Simulation summary

Task: estimate the DFT (PBEsol) result for Ba2NiWO6 in Fm-3m.
Answer: spin moment at the Ni site 1.53 μ_B
Experimentally, Ba2NiWO6 (Fm-3m) has an ordered moment of 2.3 μB (perovskite, for Ni, neutron diffraction).

Task: estimate the DFT-LDA result for Ni2TiAl in Fm-3m.
Answer: spin moment at the Ni site 0.00 μ_B

Task: estimate the r²SCANh result for millerite (NiS) in R3m.
Answer: spin moment at the Ni site 1.08 μ_B
In experiments on NiS (B8, P63/mmc), the ordered moment is 1.5 μB (for Ni, 0 K).

Q: What does r2SCAN meta-GGA give for Ni2MnIn in Fm-3m?
A: The spin moment at the Ni site is 0.55 μ_B.
Experiment gives Ni2MnIn (Fm-3m) an ordered moment of 0.34 μB (for Ni, 15 K, XMCD).

Q: What does PBE0 give for O'3-NaNiO2?
A: The spin moment at the Ni site is 0.88 μ_B.
In the lab, NaNiO2 (C2/m) shows an ordered moment of 1 μB (monoclinic Jahn-Teller distorted layered structure, powder, for Ni, neutron diffraction).

Q: What does HSE06 hybrid DFT give for NiPS3 in C2/m?
A: The spin moment at the Ni site is 1.56 μ_B.
In the lab, it shows an ordered moment of 1.05 μB (monoclinic layered honeycomb, for Ni, quoted from earlier experiment).

Task: estimate the BLYP result for pyrite-type NiSe2 in Pa-3.
Answer: spin moment at the Ni site 0.56 μ_B

Q: What does vdW-DF3-opt2 give for perovskite KNiF3 in Pm-3m?
A: The spin moment at the Ni site is 1.51 μ_B.
In experiments on KNiF3 (Pm-3m), the ordered moment is 1.9 μB (perovskite, for Ni, neutron diffraction).

Q: What does PBE+U give for NiCO3 in R-3c?
A: The spin moment at the Ni site is 1.74 μ_B.
Measurements on it find an ordered moment of 1.9 μB (for Ni, at 4.5 K, by neutron diffraction, on a powder).

Task: estimate the DFT-LDA result for La4Ni3O10 in Cmce.
Answer: spin moment at the Ni site 0.00 μ_B

Task: estimate the RPBE result for dwornikite (NiSO4·H2O).
Answer: spin moment at the Ni site 1.62 μ_B

Q: What does AM05 give for pyrite-type NiS2?
A: The spin moment at the Ni site is 0.00 μ_B.
In the lab, it shows an ordered moment of 1.17 μB (for Ni, 4.2 K, neutron powder diffraction).

Task: estimate the PBEsol with its own U and V result for bunsenite (NiO) (geometry optimized at the r²SCAN+U level).
Answer: spin moment at the Ni site 1.67 μ_B
In the lab, it shows an ordered moment of 1.81 μB (single crystal, for Ni, form factor extrapolated to Q = 0, neutron diffraction).

Task: estimate the r²SCAN+D4 result for Heusler Ni2HfAl in Fm-3m.
Answer: spin moment at the Ni site 0.00 μ_B

Q: What does vdW-DF3-opt2 give for NiSO4 in Cmcm?
A: The spin moment at the Ni site is 1.56 μ_B.
Experiment gives it an ordered moment of 2.1 μB (CrVO4 type, for Ni, neutron diffraction).

Q: What does r²SCANh give for 1T-NiTe2 in P-3m1?
A: The spin moment at the Ni site is 0.50 μ_B.